Zr4C3N (space group Pm-3m), C-site F (F_C), 1 out of 12; DFT (PBE); a: 4.691 angstrom; ⟨d_NN⟩ (dopant site, 6-fold coordination): 2.486 angstrom; per-atom volume change ΔV/V_0: 0.602 %
AlGaInAs3(11-20) surface (space group P3m1), 6.2-Å-thick slab; rVV10; ionization potential: 5.21 eV
AlInO3 (space group R-3); r2SCAN meta-GGA; a: 5.098 angstrom; c-axis lattice parameter: 14.03 angstrom
CsLuS2 (space group P63/mmc), (11-20) surface, 7.9 Å film; PBEsol+D3 (remark: doubtful: it includes the strain energy of another functional's geometry); surface formation energy: 0.77 J/m2
SiO2 (space group Cm), neutral O vacancy (V_O) (site 8 of 14), in the oxygen-rich limit, using a cell of 36 atoms; PBE+D3(BJ) (remark: doubtful: it includes the strain energy of another functional's geometry); formation enthalpy: 4.90 eV
beta-Ge3N4(0001) surface (space group P6_3/m), 6.2-Å-thick slab; DFT (PBE); average nearest-neighbor distance: 1.811 angstrom; z_max − z_min of the slab's atomic positions: 5.330 angstrom; smallest interatomic separation: 1.761 angstrom
NiPdGe2(010) surface (space group Pmc2_1), 5.9-Å-thick slab; DFT-LDA; surface formation energy: 1.83 J/m2
Al2InP2As(11-20) surface (space group P3m1), 4.0-Å-thick slab; DFT-LDA; CBM depth below vacuum: 3.80 eV
VNb2HfC4(11-20) surface (space group R3m), 4.7-Å-thick slab; DFT (PBEsol); average DOS within approximately ±0.2 eV of the Fermi level: 0.563 states/eV per atom
NbTa2N3 (space group P-62c), neutral O in an interstitial position (O_i), calculated in a cell of 36 atoms; r2SCAN meta-GGA; average DOS within approximately ±0.4 eV of the Fermi level: 0.093 states/eV per atom
Mg3Ni20B6 (space group Fm-3m), neutral Mg-on-Ni antisite (3-fold site), 29-atom cell, from the pure elements; r2SCAN meta-GGA (remark: doubtful: it includes the strain energy of another functional's geometry); formation enthalpy: 0.93 eV
β-Sn; DFT (PBE); mean atomic volume: 28.2 Å^3/atom [experiment: volume 27.06 Å³/atom (298 K, diffraction)]
CaSrSi (space group Pnma); HSE06@PBE; computed E_g: 0.85 eV
AlAgSSe (space group Cc), Al-site Si (Si_Al), 12.5% Si-doped; DFT (PBE); computed widest DOS gap near the Fermi level E_F: 1.118 eV; computed HOMO-LUMO energy gap ΔE_HL: 0.000 eV
GaAl2N3 (space group Pm), In substituting for Ga (site 1 of 2), 1 in 4; DFT (PBE); a: 5.498 angstrom; unit-cell edge length b: 3.177 angstrom; c-axis lattice parameter: 7.781 angstrom; ⟨d_NN⟩ (dopant site, 4-fold coordination): 2.111 angstrom; per-atom volume change ΔV/V_0: 2.835 %
Ga5PAs4 (space group R3m); r²SCAN+D3(BJ)-ATM; computed E_g: 0.84 eV [experiment: GaP0.2As0.8 (alloy, F-43m): band gap 1.65 eV (300 K, direct, electroreflectance)]